formula & symmetry & system & functional & remark & result & observed \\
\hline
MoSn & P63mc & - & PBEsol & - & mean atomic volume 22 Å³ per atom & - \\
tetragonal CsO2 & I4/mmm & 2 GPa & PBEsol & - & lowest Γ-point phonon frequency excluding acoustic modes (imaginary reported as negative) 156.9 cm^-1 & - \\
InGa2Al3P6 & Pm & +1.5% equibiaxial strain in (010), other strain components zero & PBEsol & - & average nearest-neighbour interatomic distance 2.399 Å; minimum distance from Ga to its nearest neighbors 2.381 Å; longest Ga bond length in the first coordination shell 2.406 Å & - \\
ordered Si0.5Sn0.5 & P63mc & biaxial ε_∥ = -0.5%, (0001) plane & TPSS & - & calculated band gap 0.3 eV & - \\
B6P & R-3m & +1% uniaxial deformation along [0001], cell otherwise fixed & PBE & without LO-TO splitting & maximum zone-center phonon frequency (no LO-TO splitting) 1025 cm^-1 & - \\
TaWS2Se2 & P3m1 & +1.5% biaxial strain in the (0001) plane & r2SCAN & - & calculated band gap 0.0 eV & - \\
ThBiSe & P4/nmm & - & r2SCAN & without LO-TO splitting & maximum zone-center phonon frequency (no LO-TO splitting) 155 cm^-1 & - \\
rhombohedral BiAlO3 & R3c & - & PBEsol & - & calculated smallest direct gap 2.898 eV & - \\
Zr2WMo3N6 & P3m1 & - & PET-OMat-S (machine-learned potential) & - & lowest Γ-point phonon frequency excluding acoustic modes (imaginary reported as negative) 81.64 cm^-1 & - \\
Fe3PtNi4 & P4/mmm & uniaxial strain ∥ [001]: +1% & MACE-MPA-0 (machine-learned potential) & - & mean atomic volume 12 Å³ per atom & - \\
ordered Ge0.1Si0.9 & I-4m2 & uniaxial strain ∥ [100]: +1.6% & GFN1-xTB (tight binding) & - & mean atomic volume 22 Å³ per atom & - \\
CsCl-type CsF & Pm-3m & - & HSE06@PBE & - & calculated band gap 8.2 eV & CsF (Fm-3m): band gap 9.9 eV \\